When Ge2Si5C5 (space group Cm) (at 4.5 GPa) is calculated with MACE-MPA-0 (machine-learned potential) (remark: doubtful: it relaxed to a cell whose proportions differ from the given one's by over 8%), the mean atomic volume is 12.3 Å³/atom.
We ran MEAM (force field) on MnFe2 (space group Fmmm) (-1.5% biaxial strain in the (001) plane) and found that its energy difference ΔE with respect to the unstrained lattice is 5.635 meV/atom and its average in-plane stress (tensile positive) is -5.226 GPa.
When YLuTa2O8 (space group C2) is calculated with DFT-PBE, the mean atomic volume is 12.3 Å³/atom.
We ran DFT-PBEsol on V₂TiHfO₈ (space group Pm) (-2% isotropic strain within the (001) plane) and found that its lattice parameter a is 5.742 Å, its b lattice parameter is 3.722 Å, its lattice parameter c is 9.184 Å, its D_calc is 3.860 g/cm^3, its nearest-neighbor distance averaged over all atoms is 1.822 Å and its shortest center-to-vertex distance in the Hf coordination polyhedron is 1.912 Å.
We ran rev-vdW-DF2 on BiScSb2Te6 (space group R3m) and found that its mean atomic volume is 32.5 Å³/atom.
When ZrGeO₄ (space group Cmmm) (under an applied pressure of 3 GPa) is calculated with DFT-PBEsol (remark: without LO-TO splitting), the maximum zone-center phonon frequency (no LO-TO splitting) is 798 1/cm. As measured, ZrGeO4 (I41/a) at ambient pressure has a highest zone-centre phonon of 802 cm⁻¹ (powder, Raman spectroscopy).
When InSc₃N₄ (space group Cmmm) (+1.2% isotropic strain within the (001) plane) is calculated with DFT-PBEsol, the lattice parameter a is 6.423 Å, the b lattice parameter is 9.175 Å, the lattice parameter c is 3.181 Å, the D_calc is 5.417 g/cm^3, the nearest-neighbor distance averaged over all atoms is 2.243 Å and the shortest center-to-vertex distance in the N coordination polyhedron is 2.222 Å.
We ran r²SCAN0 on NaLaSn2O6 (space group P4/mmm) and found that its theoretical min. direct gap is 5.053 eV.
We ran DFT-PBEsol on ThCr2Si2-type Rh₂BaAs₂ (space group I4/mmm) (+2% axial strain along [100] at fixed cross-section) and found that its theoretical E_gap is 0.00 eV.
When Sn₃Si (space group P6̄m2) is calculated with DFT (LDA), the electronic density of states near the Fermi level (within about 0.2 eV) is 0.140 states/eV per atom.
When ScSb3SeTe5 (space group Pm) is calculated with PBE+D3(BJ), the D_calc is 6.268 g/cm^3, the nearest-neighbor distance averaged over all atoms is 2.877 Å, the lattice parameter a is 7.252 Å, the b lattice parameter is 4.159 Å, the lattice parameter c is 10.19 Å and the conventional-cell β is 103.8 deg.
When IrLaSr₂O₆ (space group R3̄) is calculated with DFT-PBE, the ΔE_f is -2.30 eV/atom.
When MoWN₂ (space group Imm2) (-1.6% isotropic strain within the (010) plane) is calculated with AM05, the electronic density of states near the Fermi level (within about 0.2 eV) is 0.440 states/eV per atom.
When 6H-SiC (space group P6₃mc) (-1.5% axial strain in the [0001] direction) is calculated with DFT-PBEsol, the lattice parameter a is 3.089 Å, the lattice parameter c is 14.92 Å, the D_calc is 3.240 g/cm^3, the nearest-neighbor distance averaged over all atoms is 1.876 Å, the shortest center-to-vertex distance in the C coordination polyhedron is 1.874 Å and the longest C–neighbour distance in the first coordination sphere is 1.887 Å. In the lab, unstrained SiC (α (6H), P63mc) shows a density of 3.2 g/cm³. In the lab, unstrained SiC (α, P63mc) shows a = 3.08, c = 15.1 Å (298 K).
When In2Ga2AlAs5 (space group R3m) (+2.4% shear strain between [11-20] and [1-100]) is calculated with DFT-PBEsol, the nearest-neighbor distance averaged over all atoms is 2.483 Å, the shortest center-to-vertex distance in the Al coordination polyhedron is 2.445 Å and the longest Al–neighbour distance in the first coordination sphere is 2.510 Å.
When Sn3N4 (space group I-43d) (at 20 GPa) is calculated with PBE+D3(BJ) (remark: doubtful: it includes the strain energy of another functional's geometry), the enthalpy relative to the P63/m phase is -352.0 meV/atom.
When LuMn4Al8 (space group I4/mmm) (at 4 GPa) is calculated with DFT-PBEsol, the mean atomic volume is 13.8 Å³/atom.
When GaInSe₃ (space group R3̄c) is calculated with DFT-PBE, the mean atomic volume is 24.6 Å³/atom.
We ran HSE06@PBE on SrZrO3 (space group Imma) (-1.6% biaxial strain in the (001) plane) and found that its theoretical min. direct gap is 5.539 eV.
When NbTi₂LaO₇ (space group Cmcm) is calculated with DFT-PBE, the ΔE_f is -2.92 eV/atom.
When SnPb (space group F222) (+1% isotropic strain within the (100) plane) is calculated with DFT-PBEsol, the mean atomic volume is 29.5 Å³/atom.
We ran DFT (LDA) on CoAl3 (space group P4/mmm) (+2.4% biaxial strain in the (001) plane, other dimensions held) (remark: without LO-TO splitting) and found that its maximum zone-center phonon frequency (no LO-TO splitting) is 306 1/cm.
We ran PET-OMat-S (machine-learned potential) on In₄Au (space group I4/mmm) (remark: doubtful: it relaxed to a cell whose proportions differ from the given one's by over 8%) and found that its elastic stiffness coefficient c11 is 42.54 GPa, its elastic stiffness coefficient c12 is 31.52 GPa, its elastic stiffness coefficient c13 is 36.02 GPa, its elastic stiffness coefficient c33 is 57.36 GPa and its elastic stiffness coefficient c44 is -4.23 GPa.
When InAlO3 (space group Cc) is calculated with BLYP, the theoretical E_gap is 2.11 eV.